DFT results

According to DD-RSH-CAM, SbNS₂Cl₆ in Immm has a theoretical Eg of 4.21 eV.

According to GGA-PBEsol, Ta4FeP in P4/mcc (+2.4% biaxial strain in the (001) plane) has a theoretical Eg of 0.00 eV.

At the GGA-PBEsol level, Ni₈Cd in I4/mmm shows a transverse acoustic velocity vT in polycrystalline form of 2.966 km/s and a Debye temperature from elastic constants of 441.0 K.

At the TM level, MnAl in Pm3̄m (uniaxial [111] strain of -1.5%) shows a theoretical Eg of 0.00 eV.

According to GGA-PBEsol, YAgSi in P6₃/mmc has a mass density of 6.224 g/cm^3, an average nearest-neighbor distance of 2.702 angstrom, a lattice parameter along the a axis of 4.329 angstrom, a lattice parameter c of 7.395 angstrom and an Ag-site bond length averaged over the 3 nearest neighbours of 2.499 angstrom.

According to HSE06, Ti₄O₅ in I4/m (uniaxial [001] strain of +1%) has an atomic volume of 9.9 A^3/atom.

At the LDA level, Mg4Sn3 in Immm (at 2 GPa) shows an atomic volume of 22.0 A^3/atom.

At the HSE06@PBE level, Ba2SbTaO6 in R-3 (at 6 GPa) shows a theoretical Eg of 2.61 eV.

According to r²SCAN, CoRh₃As₄P₄ in P1 has a directionally averaged hole effective mass (harmonic mean) of 0.261 m0.

According to GGA-PBEsol, pyrochlore Lu₂V₂O₇ in Fd3̄m (at 2 gigapascals) has a magnetic moment per atom of 0.18 μB per atom. When Lu2V2O7 (Fd-3m) is measured, the net moment is 0.176 μB/atom (at 5 K, by magnetisation measurements, on a polycrystal).

At the LDA level, L10 FePd (FM configuration) shows a D(E) averaged from about 0.4 eV below to about 0.4 eV above EF of 0.823 states/eV per atom, a spin polarization near EF of -45.12 % and a highest spin moment of any atom of 2.745 μ_B. Experimentally, FePd (P4/mmm) has an ordered moment of 3.01 μB (for Fe, extrapolated from room temperature to 0 K, by neutron diffraction).

At the DSH level, Rb2MgMnF6 in P4/mmm (+0.5% biaxial strain in the (001) plane) (remark: not the ground state) shows a theoretical Eg of 9.26 eV.

At the r²SCAN level, NbTa₂Fe₃ in P4/mmm shows an atomic volume of 14.4 A^3/atom.

At the GGA-PBEsol level, PdBr₂ in Pa3̄ shows a D(E) averaged from about 0.4 eV below to about 0.4 eV above EF of 0.602 states/eV per atom, a Hill-averaged shear modulus GH of 12.29 GPa, a modulus of elasticity (Hill average) of 34.99 GPa, an elastic tensor component C11 of 86.99 GPa, an elastic tensor component C12 of 70.64 GPa and an elastic tensor component C44 of 16.16 GPa.

At the GGA-PBEsol level, NdPt₂SiGe in I4mm (shear strain of +2.4% between the [001] and [100] directions) shows a magnetic moment per atom of 0.69 μB per atom.

At the r2SCAN+D3(BJ) level, In₂GaAlP₄ in P3m1 shows a Debye temperature from elastic constants of 373.6 K.

At the HSE06 level, Pb₄Rh₂Au₂CN in I4/mmm shows a formation energy from the elements of 0.41 eV/atom.

At the LDA level, C₂Cl₄N₃P in Cmcm (at 1.5 gigapascals) (remark: doubtful) shows an electron effective mass of 2.42 m0.

According to r²SCAN, Ni₇Al in I4/mmm (remark: doubtful: it includes the strain energy of another functional's geometry) has a formation energy from the elements of -0.20 eV/atom.

At the PET-OMat-S (machine-learned potential) level, Y3CuO in P4/mbm shows an atomic volume of 20.6 A^3/atom.

According to BLYP, Ca2Ir4ZnGe3 in P-4m2 (remark: doubtful: it includes the strain energy of another functional's geometry) has a formation energy from the elements of -0.59 eV/atom.

At the PBEsol+DMFT level, RuCo₃Ni₃ in R3m ((0001) in-plane biaxial strain of +0.75%) shows a theoretical Eg of 0.00 eV.

According to rev-vdW-DF2, Hf3Ta2N5 in C2/m has a D(E) averaged from about 0.2 eV below to about 0.2 eV above EF of 0.296 states/eV per atom.

At the MS-PBEl level, VRh3 in Pm-3m (+1.6% biaxial strain in the (001) plane, other dimensions held) shows an average vF of 4.956 10⁵ m/s, a strain energy Es of 13.36 meV per atom and an average in-plane stress (σxx + σyy)/2 (tensile > 0) of 9.611 GPa.